Simulation summary

At the rVV10 level, monoclinic hafnium diselenide (space group C2/m, monoclinic) shows a B_0 of 35 GPa. At the HISS level, the (11-20) surface of TaAl (space group P63/mmc) (8.7 Å film) (remark: doubtful: it includes the strain energy of another functional's geometry) shows a specific surface energy of 2.49 J/m². At the r2SCAN level, the (11-20) surface of HfZrB4 (space group P6/mmm) (9.4 Å film) shows a near-Fermi-level density of states (DOS, window half-width ≈ 0.2 eV) of 0.414 states/eV per atom. According to PBEsol, Rh_Ti in AlCTi2 MAX phase (space group P6_3/mmc, hexagonal) (substituted fraction x = 1/16) has a near-Fermi-level density of states (DOS, window half-width ≈ 0.4 eV) of 0.468 states/eV per atom. According to HISS, the (110) surface of Nb3Ag2 (space group I4/mmm) (9.5 Å film) has an E_vac − E_F of 4.47 eV. At the TM level, Be2Hf (space group P6/mmm) shows a ΔE_f of -0.19 eV atom⁻¹. According to r2SCAN, 6H-zinc sulfide has a lattice parameter a of 3.809 Å and a lattice parameter c of 18.68 Å. As measured, it has a = 3.82, c = 18.72 Å (6H). According to PBEsol, the (110) surface of CoNi2Zn (space group P4/mmm) (7.1 Å film) has an E_vac − E_F of 4.79 eV. At the PET-OMAD-S (machine-learned potential) level, neutral Ta_W (site 4 of 6) in orthorhombic NbTaW14 (space group Cmmm, orthorhombic) (32-atom cell, chemical potentials of the pure elements) shows a formation energy of -0.27 eV. According to PBEsol, the (100) surface of PtNi3Al4 (space group I4/mmm) (4.1 Å film) has a specific surface energy of 1.74 J/m². At the r2SCAN level, Ga substituting for Ti in Rb2Cu2TiS4 (space group P42/mcm) (1 in 4) shows a total spin magnetic moment of the cell of 1 Bohr magnetons and a maximum spin magnetic moment on a single atom of 0.114 Bohr magnetons. At the r²SCAN+D3(BJ) level, Te_Se in orthorhombic Mo3S6Se2V (space group Imm2, orthorhombic) (substituted fraction x = 1/4) (remark: doubtful) shows a near-Fermi-level density of states (DOS, window half-width ≈ 0.4 eV) of 0.322 states/eV per atom. At the r²SCAN+D3(BJ) level, I_Se in orthorhombic CdCu2S2Se2Si (space group Fmm2, orthorhombic) (substituted fraction x = 1/8) (remark: doubtful: it includes the strain energy of another functional's geometry) shows an energy of substitution of 2.04 eV. At the PET-MAD-S 1.6 (machine-learned potential) level, Ba2Al (space group C2/m) (remark: without LO-TO splitting) shows an ω_max(Γ) of 266 cm^-1. At the PBEsol+DMFT level, Hf3Fe2Cu (space group P4/mmm) shows a largest long-lived d-shell local moment in the paramagnetic state of 0.220 Bohr magnetons and a largest equal-time local magnetic moment of any d shell of 1.674 Bohr magnetons. At the DD-PBE0 level, a neutral Ge-on-Sr antisite in Sr2MnGe2O7 (space group P-421m) (48-atom cell) shows a calculated widest band gap in the vicinity of the Fermi level of 4.659 eV, a calculated energy gap between occupied and unoccupied states of 4.659 eV, a total spin magnetic moment of the cell of 20 Bohr magnetons and a maximum spin magnetic moment on a single atom of 4.254 Bohr magnetons. Experimentally, undoped Sr2MnGe2O7 (P-421m) has a band gap of 3.5 eV (powder, diffuse reflectance). At the PBEsol level, monoclinic Na4NiPtSe4 (space group Cm, monoclinic) shows a density of 5.074 g/cc, an avg. NN distance r_NN of 2.620 Å, a lattice parameter a of 10.74 Å, a unit cell dimension b of 3.598 Å, a lattice parameter c of 11.21 Å and an interaxial angle β in the conventional cell of 90.03 deg. At the HSE06 level, Na_Ag in chalcopyrite silver aluminum telluride (substituted fraction x = 1/8) shows a calculated widest band gap in the vicinity of the Fermi level of 2.164 eV and a calculated energy gap between occupied and unoccupied states of 2.164 eV. Experimentally, undoped AgAlTe2 (I-42d) has a band gap of 2.27 eV. According to PBEsol, neutral V_Zr (site 3 of 3) in trigonal Ga6NZr10 (space group P-31m, trigonal) (34-atom cell, chemical potentials of the pure elements) has a formation energy of 3.82 eV. At the HSE06 level, neutral Ir_Ge in half-Heusler GeIrNb (cell size N_atoms = 48) (remark: doubtful: the run may have ended in a false, metastable or unconverged electronic or spin state) shows a calculated energy gap between occupied and unoccupied states of 0.000 eV. According to r2SCAN, ZrRuFeSn (space group F-43m) has a lattice parameter a of 6.333 Å. According to HSE06, a neutral Ga-on-Cr antisite in CrGaAl2 (space group I4/mmm) (32-atom cell) has a near-Fermi-level density of states (DOS, window half-width ≈ 0.4 eV) of 0.258 states/eV per atom, an electron spin polarization in an energy window around E_F of 3.75 %, a total spin magnetic moment of the cell of 3.764 Bohr magnetons and a maximum spin magnetic moment on a single atom of 3.355 Bohr magnetons. At the PBEsol level, monoclinic Hg2MgTe3 (space group Cc, monoclinic) shows a ΔE_f of -0.36 eV atom⁻¹. At the PET-OMat-S (machine-learned potential) level, tetragonal Al4Co2TaTi (space group P4mm, tetragonal) shows a c44 of 70.30 GPa and a Voigt-Reuss-Hill Poisson ratio ν_VRH of 0.256.